First-principles data

Sc2ZrAgN (space group #123); DFT-r2SCAN; K0: 128 GPa
Re7B3 (space group P63mc); DFT-r2SCAN; K0: 389 GPa [experimental value: bulk modulus 391 GPa (synchrotron X-ray diffraction under pressure)]
NiPdO3 (space group #44); r2SCAN+U; K0: 159 GPa
Sr2HfO4 (space group P42/ncm); DFT-r2SCAN; K0: 129 GPa
Co10AlB3 (space group Fm-3m); DFT-r2SCAN; K0: 223 GPa
PdPtF6 (space group #14); DFT-r2SCAN; K0: 40 GPa
epsilon-GaTe; r2SCAN+rVV10; K0: 26 GPa [experimental value: GaTe (C2/m): bulk modulus 30 GPa (lattice constants under pressure)]
TaPd2Au2 (space group C2/m); DFT-r2SCAN; K0: 206 GPa
LaRhGa6 (space group #123); DFT-r2SCAN; K0: 94 GPa
Bi12O16F5 (space group #2); DFT-r2SCAN; K0: 50 GPa
Cu5S4 (space group #121); DFT-r2SCAN; K0: 90 GPa
VMoS4 (space group #187); r2SCAN+rVV10; K0: 54 GPa